Simulation summary

Crystal  Space group  System  Method  c-axis lattice thermal conductivity at 300 K from the Boltzmann transport equation with r2SCAN [W/(m K)]  measured
orthorhombic Sr$_2$CdSb$_2$  Cmc2$_1$  temperature: 300  r2SCAN+rVV10  1.17  -
orthorhombic Sr$_2$MgBi$_2$  Cmc2$_1$  temperature: 300  r2SCAN+rVV10  1.41  -
stannite Cu$_2$ZnSiTe$_4$  I-42m  temperature: 300  r²SCAN  7.15  -
Zn3Ga4N6  Pnnm  temperature: 300  r²SCAN  55.24  -
monoclinic ordered Ga$_{0.5}$Al$_{1.5}$O$_3$  Cm  temperature: 300, grain: 20  r²SCAN  23.10  -
rhombohedral YBe$_3$O$_3$F$_3$  R3  temperature: 300, grain: 20  r²SCAN  6.66  -
triclinic Cs$_2$Li$_2$TiO$_4$  P-1  temperature: 300  r²SCAN  0.82  -
LaIr4Sn2GeSb9  P1  temperature: 300  r2SCAN+rVV10  3.05  -
tetragonal Tl$_2$Ca$_2$Pb$_2$Mg$_3$Ge$_4$S$_{16}$  I-42d  temperature: 300  r²SCAN  0.45  -
MgBeSe2  I-42d  temperature: 300  r2SCAN+rVV10  17.01  -
orthorhombic Be$_2$GeSiN$_4$  Pmn2$_1$  temperature: 300, grain: 20  r²SCAN  79.55  -
orthorhombic ordered BeTe$_{0.8}$Se$_{0.2}$  Imm2  temperature: 300  r2SCAN+rVV10  38.11  -
BeWN2  R3m  temperature: 300  r²SCAN  37.41  -
tetragonal Pb$_2$MoO$_4$  P-4  temperature: 300  r²SCAN  1.99  -
tetragonal thallium indium ditelluride  -  temperature: 300  r2SCAN+rVV10  1.01  thermal conductivity 0.5 W/(m K) (295 K)
monoclinic Ag$_2$MgSnSe$_4$  Pc  temperature: 300  r²SCAN  0.54  -
ZnGa2GeP4  I-42m  temperature: 300  r2SCAN+rVV10  59.73  -
BP  P63mc  temperature: 300  r2SCAN+rVV10  260.36  BP (zincblende, F-43m): thermal conductivity 4.6 W/(cm K)
triclinic AgAu$_3$O$_6$  P1  temperature: 300  r²SCAN  14.76  -
rhombohedral Rb$_6$BaPb$_8$O$_{12}$  R3  temperature: 300  r²SCAN  0.78  -
BeAl2O4  Fd-3m  temperature: 300, grain: 20  r²SCAN  34.96  BeAl2O4 (alexandrite, Pnma): thermal conductivity 0.23 W/(cm K) (300 K)
tetragonal CdBe$_4$Te$_5$  I-4  temperature: 300  r2SCAN+rVV10  11.26  -
monoclinic SrCaYInTe$_4$  P2/m  temperature: 300  r²SCAN  1.69  -
trigonal Mg$_2$BeTeSe$_2$  P3m1  temperature: 300  r2SCAN+rVV10  14.65  -